DFT results

Q: What does r2SCAN give for the (100) surface of Mn4RhCo3 (I4/mmm) (8.1 Å film)?
A: The work function is 4.33 eV.

Task: estimate the WC result for Cu2FeSiS4 (Pmn21).
Answer: largest spin moment on one atom 3.061 μB
When Cu2FeSiS4 (Pmn21) is measured, the ordered moment is 2.9 μB (for Fe, give or take 0.1, at 2 K, by neutron diffraction, on a powder).

Q: What does r2SCAN+SOC give for the (11-20) face of SrLaPt2P2 (P-3m1) (t_film = 8.3 Å)?
A: The density of states within about 0.2 eV of the Fermi level is 0.568 states/eV per atom.

Q: What does PBEsol+DMFT give for the (10-11) face of RhCo4 (R-3m) (t_film = 4.4 Å)?
A: The largest lasting moment of a d shell in the paramagnet is 1.465 μB, the largest instantaneous moment of a d shell is 1.844 μB and the mass enhancement of the quasiparticles is 3.433.